C2H4O2N2 (P21/c): calculated and measured properties

### Formation energy
| source | value | notes |
|---|---|---|
| experiment | -331 kJ/mol, or -0.3431 eV/atom | formation enthalpy, from enthalpy of combustion |
| MACE-MPA-0+D3(BJ) (machine-learned potential) | -0.58 eV/atom | calculated |
| r2SCAN+rVV10 | -0.456 eV/atom | calculated |
| r2SCAN+D3(BJ) | -0.468 eV/atom | calculated |
| rVV10 | -0.478 eV/atom | calculated |

### Volume
| source | value | notes |
|---|---|---|
| experiment | 9.30 Å³/atom | diffraction |
| experiment | 8.97 Å³/atom | 100 K, diffraction |
| rVV10 | 8.813 Å³/atom | calculated |
| CHGNet 0.3.0+D3(BJ) (machine-learned potential) | 9.129 Å³/atom | calculated |
| PET-OMAD-S+D3(BJ) (machine-learned potential) | 8.422 Å³/atom | calculated |
| MACE-MPA-0+D3(BJ) (machine-learned potential) | 9.804 Å³/atom | calculated |
| r2SCAN+D3(BJ) | 8.675 Å³/atom | calculated |
| r2SCAN+rVV10 | 8.55 Å³/atom | calculated |
| HSE06+D3 | 8.834 Å³/atom | calculated |